- Cu2MgSiTe4 in I-4: r2SCAN+rVV10 theoretical smallest valence-to-conduction band separation at the same k-point 0.97 eV
- defect chalcopyrite HgGa2Te4 in I-4: HSE theoretical smallest valence-to-conduction band separation at the same k-point 1.53 eV
- CoSc7Cl12 in R-3: HSE theoretical smallest valence-to-conduction band separation at the same k-point 0.60 eV
- hexagonal Be3N2: r2SCANh theoretical smallest valence-to-conduction band separation at the same k-point 6.23 eV, mass density 2.71 g/cm^3, decomposition energy (negative if stable) 32 meV per atom; vs lab value: density = 2.71 g/cm³ (β, hexagonal, theoretical (X-ray) density); Be3N2 (Ia-3): band gap = 3.8 eV (film, ellipsometry)
- Ba4Mn3O10 in Cmce: r2SCAN+U theoretical smallest valence-to-conduction band separation at the same k-point 2.45 eV
- Cs2Zn3S4 in Ibam: r²SCAN theoretical smallest valence-to-conduction band separation at the same k-point 3.45 eV
- Sr2O(CN2) in C2/c: HSE theoretical smallest valence-to-conduction band separation at the same k-point 4.83 eV
- Li2Cr2(PO4)3 in P-1: HSE theoretical smallest valence-to-conduction band separation at the same k-point 0.99 eV
- Ba6CeO8 in Fm-3m: HSE theoretical smallest valence-to-conduction band separation at the same k-point 4.20 eV, mass density 5.62 g/cm^3, decomposition energy (negative if stable) 10 meV per atom
- ordered Mg0.25Cd0.75Se in I-42m: HSE theoretical smallest valence-to-conduction band separation at the same k-point 2.04 eV
- ordered CdSe0.2S0.8 in R3m: r2SCAN+rVV10 theoretical smallest valence-to-conduction band separation at the same k-point 1.16 eV
- KAg2PS4 in I-42m: HSE theoretical smallest valence-to-conduction band separation at the same k-point 2.65 eV
- chalcopyrite CdGeP2: HSE theoretical smallest valence-to-conduction band separation at the same k-point 1.75 eV; vs lab value: band gap = 1.8 eV (chalcopyrite, 298 K)
- Tl2O3 in R-3c: PBE0 theoretical smallest valence-to-conduction band separation at the same k-point 0.62 eV, mass density 10.72 g/cm^3, decomposition energy (negative if stable) 29 meV per atom; vs lab value: Tl2O3 (Ia-3): band gap = 1.4 eV, density = 10.19 g/cm³ (black oxide)
- Na2PbBr4 in Cmmm: HSEsol theoretical smallest valence-to-conduction band separation at the same k-point 4.15 eV, theoretical electronic band gap E_g with SOC included 3.47 eV, mass density 4.36 g/cm^3, decomposition energy (negative if stable) 15 meV per atom
- Ag2HgGeS4 in I-42m: HSE theoretical smallest valence-to-conduction band separation at the same k-point 1.26 eV, mass density 5.49 g/cm^3, decomposition energy (negative if stable) 13 meV per atom; vs lab value: Ag2HgGeS4 (orthorhombic): density = 5.629 g/cm³ (calculated from X-ray cell)
- Li2TiSiO5 in Pnma: PBE0 theoretical smallest valence-to-conduction band separation at the same k-point 6.37 eV, mass density 3.10 g/cm^3, decomposition energy (negative if stable) -14 meV per atom
- B20 RuSi: HSE theoretical smallest valence-to-conduction band separation at the same k-point 0.83 eV, theoretical electronic band gap E_g with SOC included 0.65 eV; vs lab value: band gap = 0.26 eV (electrical transport), band gap = 0.31 eV (activated resistivity)
- CuGePS in R3m: HSE theoretical smallest valence-to-conduction band separation at the same k-point 0.70 eV
- zinc-blende GaP in F-43m: HSE theoretical smallest valence-to-conduction band separation at the same k-point 2.79 eV, theoretical electronic band gap E_g with SOC included 2.23 eV; vs lab value: smallest direct gap = 2.89 eV, band gap = 2.25 eV (zincblende, indirect)
- double perovskite Nd2ZnIrO6: r²SCAN (remark: 4f levels left out) theoretical smallest valence-to-conduction band separation at the same k-point 0.34 eV
- ZnGaAlS4 in I-4: HSE theoretical smallest valence-to-conduction band separation at the same k-point 4.08 eV
- chalcopyrite ZnSiP2 in I-42d: HSE theoretical smallest valence-to-conduction band separation at the same k-point 1.96 eV; vs lab value: smallest direct gap = 2.96 eV (298 K)
- CsTeSe3 in P21/c: HSE theoretical smallest valence-to-conduction band separation at the same k-point 1.62 eV, theoretical electronic band gap E_g with SOC included 1.27 eV